DFT results

compound  space group  system  functional  remark  result  experiment
Nb5Si3  #140  -  r2SCAN  -  ρ_calc 7.07 g/cm^3; signed distance to the hull of all other phases (positive above) -61 meV atom⁻¹; cohesive energy per atom 6.51 eV/atom; DOS(E_F) 0.37 per eV per atom  density 7.19 g/cm³ (β, X-ray)
Bi12SnO20  #197  -  DD-RSH-CAM with spin-orbit coupling  -  theoretical energy gap 3.85 eV  band gap 2.86 eV (powder, 295 K, diffuse reflectance)
TaNbC2  P63/mmc  -  r2SCAN  -  E_form -0.33 eV/atom  -
Mg3Mn2Te5  #44  -  r2SCAN  -  cell volume per atom 32.9 A^3/atom  -
Ca8Ga12O25(O2)  #38  -  HSE06  -  total magnetic moment per atom 0.00 μB per atom  -
Ti5MnC6  #12  -  r2SCAN  -  E_form -0.77 eV/atom  -
Pd4Sn  #166  (10-14)-oriented surface  r2SCAN  -  surface energy σ 1.36 J/m^2  -
Ti7AlBi2O2  #139  -  r2SCAN  -  maximum local magnetic moment 0.85 μB; magnetisation μ_0M 0.00 T; spin polarization ratio at the Fermi energy (absolute value) 0.00 %  -
V2W8Mo2O35  #1  -  r²SCAN+rVV10  -  ρ_calc 6.26 g/cm^3; signed distance to the hull of all other phases (positive above) 22 meV atom⁻¹; cohesive energy per atom 6.31 eV/atom  -
CoSc2HfO6  #73  -  r²SCAN+U  the magnetic order is undecided  total magnetic moment per atom 0.00 μB per atom  -
CaMg3Cd4Ge8N16  #1  -  HSE06+D3  -  total magnetic moment per atom 0.00 μB per atom  -
LiAl7O2N6  #55  -  r2SCAN  -  equilibrium crystal shape (ECS) flatness 4.33; proportion of the equilibrium particle surface occupied by the dominant facet type 69 %  -